Computed values

Q: What does evGW0 give for Cs2S2 (Immm)?
A: The calculated band gap is 4.05 eV.

Q: What does HSE06 give for BaThBr$_{6}$ (No. 51)?
A: The calculated band gap is 4.00 eV.

Task: estimate the HSE06 result for Sr$_{2}$HfO$_{4}$ (No. 64).
Answer: calculated band gap 5.53 eV

Task: estimate the HSEsol result for LiCd$_{2}$AlS$_{4}$ (No. 6).
Answer: calculated band gap 2.63 eV

Task: estimate the HSE06 result for BaGeTeO$_{6}$ (No. 188).
Answer: calculated band gap 5.00 eV

Task: estimate the r2SCAN result for Zr$_{2}$Fe$_{3}$Ga (No. 194).
Answer: calculated band gap 0.00 eV

Q: What does r2SCAN give for NaPtSi (P213)?
A: The calculated band gap is 0.00 eV.

Q: What does r2SCANh give for AgCuS$_{4}$ (No. 10)?
A: The calculated band gap is 0.00 eV.

Q: What does HSEsol give for CuGaI$_{4}$ (No. 82)?
A: The calculated band gap is 2.96 eV.

Task: estimate the r2SCAN+rVV10 result for TlLu$_{2}$AuSe$_{4}$ (No. 166).
Answer: calculated band gap 1.61 eV

Q: What does DD-r2SCANH with spin-orbit coupling give for KTeO$_{2}$F (No. 8)?
A: The calculated band gap is 5.53 eV.

Task: estimate the r2SCAN+rVV10 result for CsHgBr$_{3}$ (No. 194).
Answer: calculated band gap 2.05 eV
In the lab, CsHgBr3 (trigonal noncentrosymmetric, P32) shows a band gap of 3.0 eV (powder, UV-vis diffuse reflectance).

Q: What does HSE06 give for CaScNTe (No. 129)?
A: The calculated band gap is 1.94 eV.

Q: What does r2SCAN give for Cr$_{2}$GeAsO$_{8}$ (No. 44)?
A: The calculated band gap is 0.31 eV.

Task: estimate the r2SCAN+U+rVV10 result for Zn$_{3}$MnO$_{4}$ (No. 156).
Answer: calculated band gap 0.58 eV

Q: What does r2SCAN+U give for CaNi$_{2}$O$_{4}$ (No. 11)?
A: The calculated band gap is 0.66 eV.

Q: What does HSE06 give for silver bismuth telluride (No. 166)?
A: The calculated band gap is 0.27 eV.
In the lab, AgBiTe2 (rocksalt (B1), Fm-3m) shows a band gap of 0.3 eV.

Q: What does r2SCAN+rVV10 give for Pb$_{2}$S (No. 164)?
A: The calculated band gap is 0.00 eV.

Q: What does PBE give for La2TeO6 (Fm-3m)?
A: The calculated band gap is 3.45 eV.
In the lab, La2TeO6 (P212121) shows a band gap of 4.3 eV (powder, diffuse reflectance).

Task: estimate the HSE06 result for Ba$_{2}$WO$_{5}$ (No. 62).
Answer: calculated band gap 4.27 eV
Measurements on it find a band gap of 3.9 eV (powder, UV-vis diffuse reflectance).

Q: What does HSE06 give for ScZrTe$_{2}$ (No. 194)?
A: The calculated band gap is 0.00 eV.

Task: estimate the DD-RSH-CAM result for MgAl$_{2}$TiO$_{6}$ (No. 146).
Answer: calculated band gap 7.08 eV

Task: estimate the GW (G0W0@HSE06) result for indium(I) chloride (No. 225) (start: HSE06).
Answer: calculated band gap 2.84 eV

Q: What does HSE06 give for RbNaLu$_{2}$Se$_{4}$ (No. 166)?
A: The calculated band gap is 2.73 eV.